First-principles data

compound	space group	system	theory	remark	result	measured
RuPdGa₂	Fm3̄m, No. 225	neutral antisite Ga on the Ru sublattice, 32-atom host supercell	HSE12s	-	electronic density of states near the Fermi level (within about 0.4 eV) 0.340 states/eV per atom	-
V₃P	Pm3̄n, No. 223	As atom occupying a P lattice site, 1 of 8 replaced	r2SCAN	-	electronic density of states near the Fermi level (within about 0.4 eV) 0.726 states/eV per atom	-
Ca4Ag4Bi3Sb	Pm	-	HSE06	doubtful: the k-mesh, or the interpolation on it, may be too coarse	V/N 26.4 Å^3/atom	-
La4Ni3PtSn2	Cm	-	r2SCAN	-	mean separation ⟨d⟩ between nickel and its 9 closest neighbors 2.908 Å; mean separation ⟨d⟩ between platinum and its 9 closest neighbors 2.952 Å	-
CaCu₂Si	R3̄m, No. 166	(112̄0) surface plane, 8.1 Å thick film	PBEsol	-	specific surface energy 1.26 J/m2	-
CsNaPb₂Br₆	R3, No. 146	neutral vacant Pb site (site 2 of 2), 40-atom simulation cell, with respect to the elemental phases	PBEsol	-	defect formation enthalpy ΔHf 3.53 eV	-
Ti₃Nb₁₃	Amm2, No. 38	Sn atom occupying a Nb lattice site (site 3 of 7), 1 of 26 replaced	r2SCAN	-	substitution energy -0.79 eV	-
Mg2ZrIr3	P2/m	Ti substituting for Zr, 1 in 8	MACE-MPA-0 (machine-learned potential)	-	substitution energy 0.05 eV	-
ZnCdHgS3	Cc	-	vdW-DF3-opt1	-	calculated E_gap 0.65 eV	-
CaZn₂P₂	P3̄m1, No. 164	(101̄1) surface plane, 9.2 Å thick film	r2SCAN	-	ionization potential 5.06 eV	CaZn2P2 (P-3m1): ionisation energy = 5 eV (powder, photoelectron yield spectroscopy)
Mo₃FeAl₂C₂	Cm, No. 8	-	PBEsol+DMFT	-	largest long-lived d-shell local moment in the paramagnetic state 0.244 μB; largest equal-time local magnetic moment of any d shell 1.743 μB; mass enhancement factor 1.180	-
Nb₄W₃	Cm, No. 8	-	PET-OMAD-S (machine-learned potential)	without LO-TO splitting	highest optical phonon frequency at Γ 233 cm⁻¹	-
MoSiC₂	R3m, No. 160	(112̄0) surface plane, 6.2 Å thick film	r2SCAN	-	average distance from each atom to its closest neighbor 1.872 Å; extent of the slab's atomic coordinates along the surface normal 4.837 Å; shortest interatomic distance 1.799 Å	-
Ta₂V₃W	R3̄m, No. 166	neutral vacant vanadium site, 24-atom host supercell	PBEsol	-	electronic density of states near the Fermi level (within about 0.4 eV) 0.845 states/eV per atom	-
Ru₃P₂	P3̄m1, No. 164	neutral vacant P site, P-rich limit, 30-atom supercell	GAM	doubtful: it includes the strain energy of another functional's geometry	defect formation enthalpy ΔHf 5.24 eV	-
ordered Hf₀.₅Ti₀.₅Zn	P4/mmm, No. 123	W atom occupying a Ti lattice site, 1 of 8 replaced	PBEsol	-	substitution energy 1.80 eV	-